Simulation summary

At the revPBE level, NiP3 (Im-3) shows a density of states within about 0.4 eV of the Fermi level of 0.443 states/eV per atom.

At the PBEsol level, rhombohedral Li2TaNbO6 (R-3) (remark: without LO-TO splitting) shows a top optical phonon of 890 cm-1.

According to PBE, tetragonal SrGaSO2 (P4/mmm) (at the lattice parameters of SrFeSO2) has a calculated band gap of 0.00 eV.

In the lab, AgBr (Fm-3m) shows a shear modulus of 8.89 GPa (rock salt, 298 K, Hill average of single-crystal constants, ultrasonic pulse), a Young's modulus of 24.7 GPa, a C11 of 56.3 GPa (rock-salt, single crystal, 300 K), a C12 of 33 GPa (rock-salt, single crystal, 300 K) and a C44 of 7.2 GPa (single crystal, 293 K, ultrasonic). According to PBEsol+D3(BJ), rock-salt AgBr (Fm-3m) has a shear modulus (Hill average) of 11.47 GPa, a Young's modulus (Hill average) of 32.38 GPa, an elastic constant C11 of 99.09 GPa, an elastic constant C12 of 41.91 GPa and an elastic constant C44 of 5.54 GPa.

In the lab, unstrained AlH3 (Pnnm) shows a volume of 9.52 Å³/atom (293 K, diffraction). According to PBEsol, α-alane (aluminium hydride) (-0.8% equibiaxial strain in (0001)) has a volume of 7.9 Å³/atom.

According to rev-vdW-DF2, rhombohedral ZrTiGe2 (R-3m) (under uniaxial strain of +0.8% in the [0001] direction) has a volume of 19.1 Å³/atom.

At the PBEsol level, GaAlS3 (Cc) (+1.5% biaxial strain in the (001) plane) shows a volume of 21.8 Å³/atom.

At the PET-OMat-S (machine-learned potential) level, rhombohedral Zr3TiN4 (R-3m) (-2% equibiaxial strain in (0001)) shows an energy relative to the unstrained cell of 12.28 meV/atom and a mean in-plane stress, positive in tension of -8.710 GPa.

At the r²SCAN level, monoclinic WMoRu3Co3 (Pm) shows a density of states within about 0.2 eV of the Fermi level of 0.601 states/eV per atom.

According to LDA, YSc2In2N5 (Imm2) (remark: without LO-TO splitting) has a top optical phonon of 607 cm-1.

Measurements on SiO2 (amorphous) find an electron mass of 0.5 m_e (film, tunnelling effective mass, thermally grown thin oxide, Fowler-Nordheim tunnelling). According to PBE+D3, β-quartz silicon(IV) oxide has a mean electron mass of 0.53 m_e.

At the PBEsol level, rhombohedral NiAl3 (nickel trialuminide) (R-3m) (+1.5% biaxial (0001) strain at constant perpendicular cell length) (remark: doubtful) shows a mean Fermi velocity of 6.495 10⁵ m/s.